First-principles data

crystal, symmetry, system, theory, remark, calculated E_g [eV], observed
Cu2Al2STe3, C2, -, DD-r2SCANH, -, 2.2, -
indium aluminum arsenide In4AlAs5, I-4m2, in the In4AlP5 lattice, HSE06, -, 1.5, -
hafnium silicide Hf5Si, R32, -, HSE12s, -, 0.0, -
TiSi2C3, Pmm2, in the ZrSi2C3 lattice, HSE03, -, 1.9, -
wurtzite ZnS, P63mc, -, HSE06, -, 3.5, "band gap = 3.91 eV (2H, 2 K, gap at Gamma)"
NaLi2SbBr6, R-3, -, HSE06, -, 3.7, -
cubic SrTiO3, -, +1.12% [110]/[001] shear strain, HSE06, -, 3.3, "unstrained SrTiO3 (perovskite, Pm-3m): band gap = 3.25 eV (indirect)"
Ra2HgSeO6, Fm-3m, -, LAK, -, 0.0, -
Ca3Cd2Cu2As4, P-3m1, -, DSH, -, 1.0, -
monoclinic As2Se3, P21/c, -, HSE06+D3(BJ), -, 1.8, band gap = 1.85 eV
Pb4MgS3Se2, I4mm, -, LAK, -, 1.3, -
sodium mercury selenide Na2HgSe2, I4/mmm, "biaxial ε_∥ = +1.6%, (001) plane", optB88-vdW, -, 1.1, -
GaAlB2N4, Amm2, "biaxial ε_∥ = -0.8%, (001) plane", PBEsol, -, 2.9, -
In2Ga4PSb5, P3m1, in the In2Ga4PAs5 lattice, HSE06, -, 0.3, -
In4GeS3, I4/mmm, uniaxially strained by +1% along [100], r2SCAN+rVV10, -, 0.0, -
Ge2Si, P3m1, "under biaxial strain of -2.25% in the (0001) plane, other dimensions fixed", HLE17, -, 0.9, -
As2OS2, Cmc21, -, BEEF-vdW, doubtful: it relaxed to a cell whose proportions differ from the given one's by over 8%, 1.7, -
CuPS3, P42/mnm, uniaxially strained by +2.4% along [001], r2SCAN+D4, -, 1.3, "unstrained CuPS3 (P42/mnm): band gap = 2.2 eV (298 K, UV-vis diffuse reflectance)"
Ba2TeCl2, P-3m1, -, HSE06, -, 3.7, -
Rb4Sr4AsPBi2, I4mm, in the Cs4Sr4AsPBi2 lattice, GW (G0W0@HSE06), -, 1.2, -
LaCo2Ga2B, P4/mmm, -, optB88-vdW, -, 0.0, -
Ga3AlPAs3, P3m1, +1% biaxial strain in the (0001) plane, PBE0, -, 2.2, -
zirconium titanium bismuth phosphide Zr3TiBi2P2, P3m1, -, LDA, -, 0.0, -
cesium strontium bismuth bromide CsSrBiBr6, P312, -, optPBE-vdW, -, 3.4, -